First-principles data

## Sn<sub>4</sub>Sb<sub>3</sub> in R-3m
r2SCAN+rVV10 results
magnetization M: 0.00 μ_B/atom

## TaSeS in R3m
r2SCAN results
volume per atom: 21.2 Å3/atom

## YCl<sub>3</sub> in P6<sub>3</sub>/mcm
vdW-DF-cx results
magnetization M: 0.00 μ_B/atom

## Zn<sub>3</sub>PI<sub>3</sub> in Pm
r2SCAN+rVV10 results
magnetization M: 0.00 μ_B/atom

## InGa<sub>2</sub>Se<sub>2</sub>S in P1
r2SCAN+rVV10 results
crystal density: 4.89 g/cm³
decomposition energy (negative if stable): 18 meV/atom
cohesive energy E<sub>c</sub>: 3.55 eV atom⁻¹

## KLiPdSb<sub>2</sub> in Cmcm
HSE06 results
computed min. direct gap: 0.68 eV
computed E<sub>g</sub> (with SOC): 0.57 eV

## InTiTaO<sub>6</sub> in P4<sub>2</sub>nm
r2SCAN results
remark: without LO-TO splitting
maximum zone-center phonon frequency (no LO-TO splitting): 836 cm^-1

## LiBF4 in I41/amd
PBEsol results
volume per atom: 9.9 Å3/atom
observed: LiBF4 (P3121): volume = 12.67 Å³/atom (200 K, diffraction)

## RuPSe in P2<sub>1</sub>/c
r2SCAN results
electron effective mass for density of states calculations: 1.81 m_0
effective electron mass m<sub>n</sub>* in the direction of lowest mass: 0.60 m_0
largest principal value of the conduction-band effective mass tensor: 3.57 m_0
CB to CB+1 separation ΔE at the CBM k-point: 0.32 eV
valence-band DOS effective mass: 0.85 m_0
lowest hole effective mass in any crystal direction: 0.31 m_0

## CaPtAl in Pnma
r2SCAN, from the optical spectrum results
ω<sub>p</sub>,intra: 4.18 eV

## ScNbO<sub>4</sub> in C2/m, temperature: 300
Boltzmann equation in PET-OMAD, on a structure that the potential relaxed and DFT didn't results
average lattice thermal conductivity at 300 K from the Boltzmann transport equation with a machine-learned potential: 7.94 W/(m·K)
phonon thermal conductivity in the direction of highest conductivity at 300 K from Boltzmann transport calculations with an ML potential: 11.95 W/(m·K)
lattice thermal conductivity along the least conductive direction at 300 K (BTE, machine-learned potential): 5.49 W/(m·K)
anisotropy factor κ<sub>lat</sub>(max)/κ<sub>lat</sub>(min) at T = 300 K from the BTE with MLIP force constants: 2.18
average isotopically pure lattice thermal conductivity at 300 K (BTE, machine-learning potential): 7.94 W/(m·K)
phonon ⟨Γ/ω⟩ at 300 K (MLIP, BTE): 2.4 %

## SrAg2Sn2 in I4/mmm
r2SCAN+rVV10 results
solar absorptance of a flat surface: 46 %
quasi-static Q<sub>LSPR</sub> (−ε<sub>1</sub>/ε<sub>2</sub>) at 300 nm: 0.46